Simulation summary

DFT (PBEsol) run on inverse spinel magnesium orthostannate (Imma) finished: calculated band gap = 2.72 eV
HSE06 hybrid DFT run on Mo2S3Se (P2_1/m) finished: calculated band gap = 1.25 eV; vs experiment: Mo2S3Se (alloy, P63/mmc): optical gap = 1.79 eV (1 layer, photoluminescence)
DFT (PBEsol) run on GaScO3 (P6_3/mmc), (11-20)-plane biaxial strain: +1.2% finished: calculated band gap = 2.75 eV
DFT (PBE) run on GaS (gallium monosulfide), freestanding sheet, +1.2% in-plane biaxial strain finished: calculated band gap = 1.92 eV
r2SCAN meta-GGA run on TiSnSr2O6 (P4mm) finished: calculated band gap = 3.19 eV
DFT (PBE) run on GaYO3 (R32) finished: calculated band gap = 3.02 eV
PBE0@PBE run on MgZn5S6 (Cm), at 6 GPa finished: calculated band gap = 4.44 eV
HSEsol run on TiHfY2O7 (C2/m), C2/m atomic arrangement with 100% mixed pairs finished: calculated band gap = 5.83 eV
r2SCAN meta-GGA run on L12 AuPd3 (Pm-3m) finished: calculated band gap = 0.00 eV
DFT (PBE) run on wurtzite aluminium antimonide, (11-20)-plane biaxial strain: +1% finished: calculated band gap = 0.90 eV; vs experiment: unstrained AlSb (zincblende, F-43m): band gap = 1.6 eV (0 K)
DFT (PBEsol) run on LuLaF6 (P2/m) (remark: doubtful) finished: calculated band gap = 6.54 eV
DFT (PBEsol) run on Al5InN6 (Cm) finished: calculated band gap = 2.60 eV
r2SCAN meta-GGA run on SbGa4P3As2 (R3m) finished: calculated band gap = 0.00 eV
rSCAN run on Sr2AlNbO6 (strontium aluminum niobate) (P4/mmm), (100)-plane biaxial strain: -2% finished: calculated band gap = 0.66 eV
B3LYP run on 2H-tin(IV) sulfide, (0001)-plane biaxial strain: -1.6% finished: calculated band gap = 2.63 eV; vs experiment: unstrained SnS2 (hexagonal, P-3m1): band gap = 2.3 eV
DFT (PBE) run on AgCu3Au2Sn2 (Amm2), on the lattice of AgCu3Ni2Sn2 finished: calculated band gap = 0.00 eV
PBEsol+SOC run on WO3 (tungstic oxide) (R-3c) finished: calculated band gap = 0.35 eV; vs experiment: WO3 (phase not stated): band gap = 2.8 eV (orthorhombic)
AM05 run on W2Si3Ge (Amm2) finished: calculated band gap = 0.00 eV
revPBE run on Hf2InC MAX phase (P63/mmc) finished: calculated band gap = 0.00 eV; vs experiment: band gap = 0 eV (211 MAX phase, a metal, no gap)
AM05 run on WNbTa2O8 (C2/m), (001)-plane biaxial strain: -1.2% finished: calculated band gap = 0.00 eV
DFT (PBEsol) run on Bi3Au (Fm-3m) finished: calculated band gap = 0.00 eV
DFT (PBEsol) run on MnP-type NiSi (Pnma), +1.5% biaxial strain in the (001) plane finished: calculated band gap = 0.00 eV; vs experiment: unstrained NiSi (Pnma): band gap = 0 eV (a metal, no gap)
HSE06@PBE run on InGaO3 (R3c), +3% equibiaxial strain in (0001), other strain components zero finished: calculated band gap = 2.40 eV; vs experiment: unstrained InGaO3 (β-Ga2O3 type, C2/m): band gap = 3.3 eV (approximate)
DFT (PBE) run on TaNb3N4 (Pm), +0.5% uniaxial strain along [010] finished: calculated band gap = 0.00 eV
DFT (PBEsol) run on RuAl (ruthenium monoaluminide) (Pm-3m), using the NiAl cell parameters finished: calculated band gap = 0.00 eV; vs experiment: unstrained RuAl (Pm-3m): band gap = 0 eV (metallic, no gap)
AM05 run on Cd5Pt5Sr2 (Amm2) finished: calculated band gap = 0.00 eV
HSE06 hybrid DFT run on AlBN2 (P-6m2) finished: calculated band gap = 3.64 eV
DFT (PBEsol) run on AuCuO4 (Amm2) finished: calculated band gap = 0.00 eV
HSE06@PBE run on SnHf3O8 (P-43m) finished: calculated band gap = 5.87 eV
GW (G0W0@PBE) run on AlSc2N3 (P-3m1) finished: calculated band gap = 1.32 eV
PBE+D3(BJ) run on Zn3Mg2S5 (R3m) finished: calculated band gap = 2.43 eV
HSE06@PBE run on GeF2 (germanium(II) fluoride) (P2_12_12_1), +1% equibiaxial strain in (100), other strain components zero finished: calculated band gap = 5.16 eV